crystal & space group & system & method & remark & result & experiment \\
\hline
cubic BaTiO3 & Pm-3m & - & DFT-PBE & - & lattice constant a 4.027 Å; density 5.928 g/cm³; mean distance to the nearest neighbour 2.180 Å & a = 4.01 Å (cubic perovskite, just above 120 C), density 6.02 g/cm³ (cubic) \\
Ge2Y2Te5 & P-3m1 & - & rev-vdW-DF2 & - & hole mass (harmonic mean over directions) 0.552 m_e & - \\
ordered MoS0.5Se1.5 & P-3m1, no. 164 & +1.5% biaxial strain in the (0001) plane & r²SCAN+D3(BJ) & - & volume 20.2 Å³ per atom & - \\
ZrTaCoSi2 & I-4m2, no. 119 & -1% biaxial strain in the (001) plane & PET-OMat-S (machine-learned potential) & - & energy relative to the unstrained cell 2.866 meV/atom; mean in-plane stress, positive in tension -3.034 GPa & - \\
Hg2Zn2S3Se & P3m1 & - & DFT-r2SCAN & without LO-TO splitting & highest zone-center phonon frequency 326 cm⁻¹ & - \\
IrPt2PdSi4 & Pm, no. 6 & +1% biaxial strain in the (001) plane & DFT-PBE & - & calculated band gap 0.00 eV & - \\
FeAl2 & I4/mmm, no. 139 & on the lattice of RuAl2 & revPBE & - & calculated band gap 0.00 eV & - \\
perovskite EuTiO3 & Pm-3m, no. 221 & +2% uniaxial strain along [110] & DFT-PBE & - & volume 12.2 Å³ per atom & unstrained EuTiO3 (Pm-3m): volume 11.91 Å³/atom (diffraction) \\
RuCo2NiSi8 & C2/m & - & DFT-PBEsol & doubtful: it includes the strain energy of another functional's geometry & formation energy -0.48 eV per atom & - \\
Hg2SSe & P3m1 & -0.75% biaxial strain in the (0001) plane & DFT-PBE & without LO-TO splitting & highest zone-center phonon frequency 230 cm⁻¹ & - \\
NaLi3H8N4 & C2 & at 4.5 GPa & DFT-PBEsol & - & mean electron effective mass 0.52 electron masses & - \\
In2GaAl2P5 & R3m, no. 160 & +3.6% uniaxial strain along [1-100] & r²SCAN+rVV10 & - & calculated band gap 1.22 eV & - \\
Mn6SSe4Te & P3m1, no. 156 & on the lattice of Zn6SSe4Te & DFT-r2SCAN & - & calculated band gap 0.00 eV & - \\
alpha-NaOH & - & -1.5% uniaxial strain along [100] & PET-OMAD-S (machine-learned potential) & - & energy relative to the unstrained cell 1.712 meV/atom; uniaxial stress, positive in tension -1.539 GPa & - \\
TaSbO5 & Pmc21, no. 26 & - & DFT-r2SCAN & - & hole mass (harmonic mean over directions) 1.785 m_e & - \\
ordered Ga0.5In0.5P & P3m1, no. 156 & - & DFT-r2SCAN & - & calculated smallest direct gap 1.060 eV & Ga0.5In0.5P (alloy, F-43m): band gap 1.92 eV (298 K, totally disordered alloy, near 1:1 Ga:In) \\
InAl4AsSb4 & R3m, no. 160 & - & MACE-MPA-0 (machine-learned potential) & - & elastic constant C44 19.91 GPa & - \\
AlAg & C2/m & -0.5% biaxial strain in the (100) plane & PBE+D4 & - & volume 16.3 Å³ per atom & unstrained AlAg (R-3m): volume 17.18 Å³/atom (diffraction) \\
WMo2CrN4 & P3m1, no. 156 & -4.5% uniaxial strain along [0001] & PET-OMat-S (machine-learned potential) & - & energy relative to the unstrained cell 39.84 meV/atom; uniaxial stress, positive in tension -29.91 GPa & - \\
ordered RbCl0.75Br0.25 & Pmmm, no. 47 & - & DFT (LDA) & - & density 3.877 g/cm³; mean distance to the nearest neighbour 3.286 Å; lattice constant a 3.840 Å; lattice constant b 5.437 Å; lattice constant c 10.84 Å; mean distance from the Rb site to its first shell of neighbours 3.465 Å & - \\
TeSnO4 & Cmmm & - & SevenNet-l3i5 (machine-learned potential) & without LO-TO splitting & highest zone-center phonon frequency 605 cm⁻¹ & - \\
SnSi5Ge6 & P3m1 & +3% biaxial strain in the (0001) plane & DFT-r2SCAN & - & volume 23.7 Å³ per atom & - \\
Ni3Fe & I4/mmm, no. 139 & - & BLYP & - & calculated band gap 0.00 eV & - \\
Mn2SbBr & R3m, no. 160 & on the lattice of Mn2AsBr & DFT (LDA) & - & density of states within about 0.2 eV of the Fermi level 0.567 states/eV per atom; mean Fermi velocity 2.548 10⁵ m/s; spin polarisation near the Fermi level 37.15 %; largest spin moment on one atom 3.253 μB & - \\